Calculated properties

DFT (PBEsol) predicts that M'-type GdTaO4 has a magnetic moment of 1.17 μB per atom. In the lab, GdTaO4 (C2/c) shows a saturation moment per atom of 1.147 μB (powder, saturating magnetisation at 2 K and 9 T).
DSH predicts that neutral antisite phosphorus on the aluminum sublattice (site 2 of 2) in rhombohedral Al2 Ga4 N5 P1 [R3, no. 146] (24-atom cell) has a calculated widest gap near the Fermi level of 1.962 eV and a calculated gap between filled and empty levels of 1.962 eV.
DFT (r2SCAN) predicts that a neutral carbon vacancy (site 6 of 7) in rhombohedral C7 Ge1 Si6 Sn2 [R3m, no. 160] (48-atom cell, from the pure elements) has a formation energy of 3.75 eV.
DFT (PBEsol) gives tetragonal Au3 Ba2 Ge1 Zn4 [P-4m2, no. 115] a formation energy of -0.45 eV per atom.
hybrid DFT (HSE06) predicts that a (110)-oriented surface of tetragonal Ag1 Cu2 Mg3 [P4/mmm, no. 123] (6.6 Å film) (remark: doubtful) has a density of states within about 0.2 eV of the Fermi level of 0.417 states/eV per atom.
DFT (LDA) gives a (110) surface slab of Fe2 Ge1 (about 11 Å thick, with Co for the outermost Fe) a density of states within about 0.2 eV of the Fermi level of 1.051 states/eV per atom, a spin polarisation near the Fermi level of -47.07 % and a largest spin moment on one atom of 2.176 μB.
DFT (r2SCAN) gives a (110)-oriented surface of tetragonal Co2 Cu1 Hf3 [P4/mmm, no. 123] (4.4 Å film) a mean distance to the nearest neighbour of 2.478 Å, a distance between the film's outermost nuclei of 2.277 Å and a shortest distance between two atoms of 2.434 Å.
r2SCAN+D3(BJ) predicts that Ta2PdS6 [C2/m] has a lattice constant a of 11.84 Å, a lattice constant b of 3.275 Å and a lattice constant c of 9.967 Å. In experiments on Ta2PdS6 (C2/m), a = 11.787, b = 3.272, c = 9.971 Å (diffraction, on the paper's own axes).
PBE0 predicts that monoclinic Cd5 Se1 Te5 Zn1 [Cm, no. 8] has a calculated widest gap near the Fermi level of 2.026 eV and a calculated gap between filled and empty levels of 2.026 eV.
HSE12s gives a neutral barium vacancy in orthorhombic Ba2 In2 O5 [Pmm2, no. 25] (36-atom cell) (remark: doubtful: the moment doesn't fit the electron count, so bands are partly filled on this k-mesh) a calculated widest gap near the Fermi level of 1.433 eV, a calculated gap between filled and empty levels of 0.000 eV, a net spin moment of the cell of 1.5 μB and a largest spin moment on one atom of 0.827 μB. When Ba2 In2 O5 (Ima2) is measured, the optical gap is 2.94 eV (at an unstated temperature, by diffuse reflectance spectroscopy, on a polycrystal).
DFT (PBEsol) gives a (110)-oriented surface of orthorhombic Cu1 Mn1 Pt3 [Cmcm, no. 63] (7.6 Å film) (remark: not the ground state) a work function of 5.09 eV.
HSEsol predicts that a (100)-oriented surface of orthorhombic Ge1 Ta2 [Pnma, no. 62] (6.8 Å film) (remark: doubtful: it includes the strain energy of another functional's geometry) has a surface energy of 3.31 J/m².
DFT (r2SCAN) gives the (100) surface of TiPd2Au4 [C2/m] (4.5 Å film) a mean distance to the nearest neighbour of 2.715 Å, a distance between the film's outermost nuclei of 3.598 Å and a shortest distance between two atoms of 2.683 Å.
DFT (r2SCAN) predicts that a neutral tellurium vacancy (next to 2 Ga and 4 In) in triclinic Ga3 In4 Se1 Te6 [P-1, no. 2] (28-atom cell, from the pure elements) has a formation energy of 0.98 eV.
MS-B86bl gives Hg substituting for Zn in SrZn2O3 [Immm] (1 in 18) (remark: doubtful: it includes the strain energy of another functional's geometry) a substitution energy of 3.02 eV.
MACE-MPA-0 (machine-learned potential) gives a (001)-oriented surface of monoclinic Co5 Ir2 [C2/m, no. 12] (16.8 Å film) a surface energy of 2.49 J/m².